Simulation summary

## TiLa2SrO6 in C2/m
HSE06+BSE results
remark: doubtful
ground-state direct-exciton binding energy: 0.761 eV
lowest dipole-allowed exciton energy: 4.382 eV
refractive index n at 589 nm with electron-hole interaction: 2.234

## NaMgAsO4 in I-4, at 20 GPa
HSE06+BSE results
ground-state direct-exciton binding energy: 1.197 eV
lowest dipole-allowed exciton energy: 5.438 eV
refractive index n at 589 nm with electron-hole interaction: 1.686

## zinc metasilicate (ZnSiO3) in Ibam
G0W0+BSE results
ground-state direct-exciton binding energy: 0.936 eV
refractive index n at 589 nm with electron-hole interaction: 1.573
experiment: ZnSiO3 (amorphous): refractive index 1.65 (at 589 nm)

## VTlF6 in R-3m, same cell size and shape as TlTaF6
G0W0+BSE results
ground-state direct-exciton binding energy: 3.714 eV
lowest dipole-allowed exciton energy: 4.486 eV
refractive index n at 589 nm with electron-hole interaction: 1.608

## Mg6ZnO7 in I4/mmm, +2.4% biaxial strain in the (110) plane
HSE06+BSE results
ground-state direct-exciton binding energy: 0.495 eV
lowest dipole-allowed exciton energy: 4.793 eV
refractive index n at 589 nm with electron-hole interaction: 1.862

## rock-salt calcium oxide in Fm-3m, under uniaxial strain of +3% in the [110] direction
HSE06+BSE results
ground-state direct-exciton binding energy: 0.472 eV
lowest dipole-allowed exciton energy: 5.040 eV
refractive index n at 589 nm with electron-hole interaction: 2.014
experiment: unstrained CaO (Fm-3m): refractive index 1.837 (at 600 nm)

## AlLiC2O6 in R-3
HSE06+BSE results
ground-state direct-exciton binding energy: 2.911 eV
lowest dipole-allowed exciton energy: 5.639 eV
refractive index n at 589 nm with electron-hole interaction: 1.757

## LaFClI in R3m, (0001) plane strained biaxially by +1.5%
HSE06+BSE results
remark: doubtful
ground-state direct-exciton binding energy: 0.997 eV
lowest dipole-allowed exciton energy: 3.377 eV
refractive index n at 589 nm with electron-hole interaction: 2.072

## Ba2SrHf2O7 in I4/mmm
HSE06+BSE results
ground-state direct-exciton binding energy: 0.484 eV
lowest dipole-allowed exciton energy: 4.843 eV
refractive index n at 589 nm with electron-hole interaction: 2.125

## barium cyanamide (BaCN2) in R-3m
G0W0+BSE results
ground-state direct-exciton binding energy: 1.454 eV
lowest dipole-allowed exciton energy: 4.953 eV
refractive index n at 589 nm with electron-hole interaction: 1.831

## TaLaBa2O6 in Fm-3m
HSE06+BSE results
remark: doubtful
ground-state direct-exciton binding energy: 0.756 eV
refractive index n at 589 nm with electron-hole interaction: 2.135

## MnAlF5 in Immm, +2.4% biaxial strain in the (100) plane
HSE06+BSE results
ground-state direct-exciton binding energy: 2.414 eV
refractive index n at 589 nm with electron-hole interaction: 1.400

## bcc sulfur hexafluoride
HSE06+BSE results
ground-state direct-exciton binding energy: 4.786 eV
lowest dipole-allowed exciton energy: 6.441 eV
refractive index n at 589 nm with electron-hole interaction: 1.385

## strontium hafnate (SrHfO3) in R-3c
HSE06+BSE results
ground-state direct-exciton binding energy: 0.617 eV
refractive index n at 589 nm with electron-hole interaction: 2.067

## lutetium niobate (LuNbO4) in I41/amd, at 6 GPa
HSE06+BSE results
remark: doubtful
ground-state direct-exciton binding energy: 0.575 eV
refractive index n at 589 nm with electron-hole interaction: 2.102

## KHCl2 in I4/mcm, same cell size and shape as KHBr2
HSE06+BSE results
ground-state direct-exciton binding energy: 1.168 eV
lowest dipole-allowed exciton energy: 5.258 eV
refractive index n at 589 nm with electron-hole interaction: 1.722

## BaSeSO6 in R3, +1.6% biaxial strain in the (0001) plane
HSE06+BSE results
ground-state direct-exciton binding energy: 2.872 eV
lowest dipole-allowed exciton energy: 3.562 eV
refractive index n at 589 nm with electron-hole interaction: 1.650

## Rb2CaZnF6 in Fm-3m
HSE06+BSE results
ground-state direct-exciton binding energy: 2.215 eV
refractive index n at 589 nm with electron-hole interaction: 1.542

## NaCl-type strontium oxide
HSE06+BSE results
ground-state direct-exciton binding energy: 0.432 eV
lowest dipole-allowed exciton energy: 4.432 eV
refractive index n at 589 nm with electron-hole interaction: 2.071
experiment: refractive index 1.87 (at 589.3 nm, 293 K)

## BeO2 in Pa-3
HSE06+BSE results
ground-state direct-exciton binding energy: 2.139 eV
lowest dipole-allowed exciton energy: 4.566 eV
refractive index n at 589 nm with electron-hole interaction: 1.934

## NbTaBaO6 in Cm, under uniaxial strain of +0.75% in the [001] direction
HSE06+BSE results
ground-state direct-exciton binding energy: 1.146 eV
lowest dipole-allowed exciton energy: 4.410 eV
refractive index n at 589 nm with electron-hole interaction: 2.071

## CaSrF4 in I41/amd
HSE06+BSE results
ground-state direct-exciton binding energy: 1.205 eV
refractive index n at 589 nm with electron-hole interaction: 1.523

## Na2YScS4 in P-3m1
G0W0+BSE results
ground-state direct-exciton binding energy: 0.519 eV
lowest dipole-allowed exciton energy: 3.625 eV
refractive index n at 589 nm with electron-hole interaction: 2.387

## wolframite-type ScTaO4 in P2/c, +0.75% biaxial strain in the (010) plane
HSE06+BSE results
ground-state direct-exciton binding energy: 0.632 eV
lowest dipole-allowed exciton energy: 5.261 eV
refractive index n at 589 nm with electron-hole interaction: 2.264